DFT results

r²SCAN+D3(BJ) gives InAl3PSb3 (R3m) (-3% uniaxial strain along [11-20], other dimensions held) a computed lowest direct bandgap of 0.636 eV. M08-SO gives Ag2ZrCl6 (R-3) (-2% biaxial strain in the (0001) plane) a computed lowest direct bandgap of 6.993 eV. DFT-LDA predicts that Sr2H4SeS3 (Cm) has a computed lowest direct bandgap of 3.016 eV. DSH gives Sr2In2Si2PN5 (P1) a computed lowest direct bandgap of 2.944 eV. DFT (PBEsol) gives YNbS4 (P2/c) a computed lowest direct bandgap of 0.857 eV. HSE06 hybrid DFT gives Rb2AuCuSe2 (C2/m) (uniaxially strained by +2% along [001], zero transverse strain) a computed lowest direct bandgap of 2.457 eV. PBE0 gives ferruccite (NaBF4) (Cmcm) (at 4.5 GPa) a computed lowest direct bandgap of 12.01 eV. r2SCAN meta-GGA gives Ge5SSeTe3 (Cm) (+1% (001) biaxial strain) a computed lowest direct bandgap of 0.892 eV. HSE06 hybrid DFT predicts that BiAlO2S (P4mm) has a computed lowest direct bandgap of 4.026 eV. HSE06 hybrid DFT gives copper aluminum diselenide (P4_2/m) (+0.75% (001) biaxial strain) a computed lowest direct bandgap of 4.083 eV, an E_strain of 0.120 meV per atom and a half-trace of the in-plane stress tensor (compression negative) of 0.088 GPa. In the lab, unstrained CuAlSe2 (I-42d) shows a band gap of 2.74 eV (single crystal, 77 K, photoreflectance A exciton). DFT (PBEsol) predicts that SrAg2S2 (P-3m1) has a computed lowest direct bandgap of 0.723 eV. HISS+SOC predicts that IrSnTe (P2_1/c) ((001) biaxial strain, ε_∥ = -4.5%, ε_⊥ = 0) has a computed lowest direct bandgap of 1.307 eV, an E_strain of 105.2 meV per atom and a half-trace of the in-plane stress tensor (compression negative) of -18.91 GPa.